Computed values

rev-vdW-DF2 gives W3MoSSe7 in P3m1 an average volume per atom of 20 Å^3/atom. mBJ gives TlSe-type TlInS₂ a computed minimum vertical band gap of 1.717 eV. In the lab, TlInS2 (layered, C2/c) shows a smallest direct gap of 2.58 eV (10 K, absorption and reflection spectroscopy). GGA-PBEsol gives rhombohedral YSc₂In₂N₅ in R3m (-0.75% strain applied along the [112̄0] axis) a computed minimum vertical band gap of 1.582 eV. GGA-PBEsol gives monoclinic CoNi₃Si₄ in Pm (+1.5% (010) biaxial strain) an a of 5.236 Å, a unit-cell parameter b of 3.137 Å, a c of 5.723 Å, a mass density of 6.137 g/cc, a mean nearest-neighbour distance of 2.263 Å and a smallest first-neighbour distance of cobalt of 2.250 Å. r²SCAN predicts that orthorhombic MgZn₂O₃ in Imm2 has an a of 3.235 Å, a unit-cell parameter b of 9.670 Å, a c of 4.539 Å, a mass density of 4.750 g/cc, a mean nearest-neighbour distance of 1.966 Å and a smallest first-neighbour distance of oxygen of 1.957 Å. vdW-DF-cx predicts that Cs3NbO8 in I-42m has a lowest optical-branch frequency at the BZ center (negative for an imaginary mode) of 38.37 1/cm. PBE+D3(BJ) predicts that hexagonal AlBNAs in P6̄m2 (+2% strain applied along the [112̄0] axis) has a total energy per atom referenced to zero strain of 6.301 meV per atom and a σ (uniaxial, tension positive) of 6.897 GPa. r2SCAN+D3(BJ) gives trigonal TaWS₂Se₂ in P3m1 (+0.5% (0001) biaxial strain) an average volume per atom of 20 Å^3/atom. GGA-PBE gives orthorhombic In₈AsPSb₆ in Imm2 (-0.75% strain applied along the [100] axis) a total energy per atom referenced to zero strain of 0.343 meV per atom and a σ (uniaxial, tension positive) of -0.424 GPa. GGA-PBE gives a sheet of GeBi2Te4 an effective mass of electrons of 0.10 m_0. GGA-PBE predicts that AgCu3Ni2Sn2 in Pm (+2% biaxial strain in the (001) plane) has a DOS within ~0.2 eV of EF of 0.443 states/eV per atom. r²SCAN predicts that tetragonal ordered Ge₀.₂₅Si₀.₇₅ in P4̄m2 (+3% (100) biaxial strain) has a total energy per atom referenced to zero strain of 23.58 meV per atom and a mean in-plane stress σ∥ (positive = tensile) of 5.851 GPa. PW91 gives tetragonal SrRuO₃ in I4/mcm (+3% uniaxial deformation along [110], cell otherwise fixed) a net spin moment of 0.4 Bohr magnetons per atom. In experiments on unstrained SrRuO3 (orthorhombic distorted perovskite (GdFeO3 type), Pnma), the saturation moment per atom is 0.28 μB (high-field magnetization). r²SCAN predicts that L12 YAl₃ has an average volume per atom of 19 Å^3/atom. GGA-PBEsol gives orthorhombic ScPb₂NbO₆ in Pmm2 (-2% (010) biaxial strain) a computed minimum vertical band gap of 2.386 eV. Experiment gives unstrained ScPb2NbO6 (alloy, Pm-3m) a band gap of 3.2 eV (optical absorption edge). GGA-PBE gives rhombohedral ordered Si₀.₅Ge₀.₅ in R3̄m (remark: without LO-TO splitting) a maximum zone-center phonon frequency (no LO-TO splitting) of 457 1/cm. When Si0.5Ge0.5 (diamond-type random alloy, Fd-3m) is measured, the highest zone-centre phonon is 490 cm⁻¹ (film, 300 K, Raman scattering). revTPSS gives rhombohedral PbCdSeTe in R3m (+1.6% uniaxial deformation along [0001], cell otherwise fixed) a computed minimum vertical band gap of 0.957 eV. PET-OMat-S (machine-learned potential) gives monoclinic In₂HfGeO₇ in Cm (remark: without LO-TO splitting) a maximum zone-center phonon frequency (no LO-TO splitting) of 918 1/cm. HSE06@PBE predicts that an isolated sheet of WSeTe (remark: doubtful) has an electron affinity (EA) of 3.5 eV. GGA-PBEsol predicts that AuIn8Sb in C222 has a lowest optical-branch frequency at the BZ center (negative for an imaginary mode) of 25.22 1/cm. GGA-PBE gives orthorhombic TiV in Cmmm (remark: without LO-TO splitting) a maximum zone-center phonon frequency (no LO-TO splitting) of 194 1/cm. SevenNet-l3i5+D3(BJ) (machine-learned potential) predicts that rhombohedral ordered GaAs₀.₄Sb₀.₆ in R3m (+1% (0001) biaxial strain) has a total energy per atom referenced to zero strain of 1.631 meV per atom and a mean in-plane stress σ∥ (positive = tensile) of 0.991 GPa. SevenNet-l3i5 (machine-learned potential) gives PNbS4 in I-4 (+2% biaxial strain in the (001) plane, other dimensions held) a total energy per atom referenced to zero strain of 1.403 meV per atom and a mean in-plane stress σ∥ (positive = tensile) of 0.369 GPa. r²SCAN predicts that orthorhombic WTiO₄ in Pmn2₁ (under 4 GPa) has a computed energy gap of 0.0 eV.